DFT results

Task: estimate the HSE result for Sr3OSe2 (space group P-3m1).
Answer: mean atomic volume 26 Å³ per atom

Task: estimate the r²SCAN result for Sc2CH2 (space group P-3m1).
Answer: mean atomic volume 11 Å³ per atom

Q: What does HSE06+D3(BJ) give for P2SSe2 (space group C2/m)?
A: The mean atomic volume is 20 Å³ per atom.

Task: estimate the SevenNet-0 (machine-learned potential) result for Sr2Bi2S7 (space group Imma).
Answer: mean atomic volume 27 Å³ per atom

Task: estimate the GGA-PBEsol result for alpha-GaN (biaxial ε∥ = +1%, (11-20) plane).
Answer: mean atomic volume 12 Å³ per atom
As measured, unstrained GaN (P63mc) has a volume of 11.52 Å³/atom (diffraction).

Task: estimate the r²SCAN result for CaTi2Ga4 (space group I4/mmm).
Answer: mean atomic volume 18 Å³ per atom

Task: estimate the GGA-PBEsol result for TaZnAl2 (space group I4/mmm).
Answer: mean atomic volume 15 Å³ per atom

Task: estimate the GGA-PBEsol result for CdHg2Zn2S5 (space group R3m).
Answer: mean atomic volume 23 Å³ per atom

Q: What does PET-OMat-S (machine-learned potential) give for Sc2Al2BiSb (space group I4mm)?
A: The mean atomic volume is 23 Å³ per atom.

Task: estimate the r²SCAN result for TiPtSi (space group F-43m) (+1% biaxial strain in the (110) plane).
Answer: mean atomic volume 17 Å³ per atom

Q: What does SCAN+rVV10 give for InAl3As2Sb2 (space group Cm)?
A: The mean atomic volume is 27 Å³ per atom.

Q: What does r2SCAN+rVV10 give for TiMoReS6 (space group Cm) (at 3 GPa)?
A: The mean atomic volume is 17 Å³ per atom.

Task: estimate the HSE result for Cu5AgSi (space group P4/mmm).
Answer: mean atomic volume 14 Å³ per atom

Task: estimate the HSE result for TaSi (space group I41md).
Answer: mean atomic volume 17 Å³ per atom

Task: estimate the optB88-vdW result for D019 Ni3Sn (biaxial ε∥ = +0.8%, (0001) plane).
Answer: mean atomic volume 13 Å³ per atom
Experiment gives unstrained Ni3Sn (P63/mmc) a volume of 12.89 Å³/atom (diffraction).

Q: What does optB88-vdW give for PdIn2 (space group I4/mcm)?
A: The mean atomic volume is 21 Å³ per atom.

Q: What does PBEsol+D3(BJ) give for RbNa2OCl (space group P4/mbm)?
A: The mean atomic volume is 21 Å³ per atom.

Q: What does HSE06+D3(BJ) give for V2MoS5Te (space group P3m1)?
A: The mean atomic volume is 17 Å³ per atom.

Task: estimate the bond-order (force field) result for ZnTe (space group P6422) (remark: doubtful: it relaxed to a cell whose proportions differ from the given one's by over 8%).
Answer: mean atomic volume 25 Å³ per atom
In experiments on ZnTe (F-43m), the volume is 28.08 Å³/atom (diffraction).

Task: estimate the r²SCAN result for ordered Ta0.5Nb0.5Mo (space group F-43m).
Answer: mean atomic volume 17 Å³ per atom

Task: estimate the WC result for AuSn (space group Fddd).
Answer: mean atomic volume 22 Å³ per atom
Measurements on AuSn (P63/mmc) find a volume of 22.35 Å³/atom (diffraction).

Task: estimate the SevenNet-0+D3(BJ) (machine-learned potential) result for Rb2CaMgF6 (space group Fm-3m) (at 1.5 GPa).
Answer: mean atomic volume 15 Å³ per atom

Task: estimate the GGA-PBEsol result for CdHg2ZnS4 (space group Cm).
Answer: mean atomic volume 23 Å³ per atom

Task: estimate the LDA result for KBa2SbO5 (space group Immm).
Answer: mean atomic volume 17 Å³ per atom